Calculated properties

1T-CrTe2, two-dimensional (2D) nanosheet, 4-layer slab by PBEsol → magnetization M 0.8 μB per atom
ScCuSi, (10-10)-oriented slab, approximately 11 Å thick, indexed in the ordered unit cell, with Li on the outermost Sc sites by r²SCAN+D3(BJ) → average DOS within approximately ±0.2 eV of the Fermi level 0.446 states/eV per atom
K2AgP (space group Cmcm) by PBE → ρ_calc 3.100 g cm⁻³, mean distance to the closest neighbouring atom 2.916 Å, length of lattice vector a 9.938 Å, unit cell dimension b 7.730 Å, c-axis lattice parameter 6.054 Å, mean bond length at the P site for 2-fold coordination 2.459 Å [observed: a = 9.813, b = 7.694, c = 5.964 Å (diffraction, on the paper's own axes)]
L12 Pd3Fe, (111) slab, film 6.7 angstroms in thickness by PBE → electron work function 5.0 eV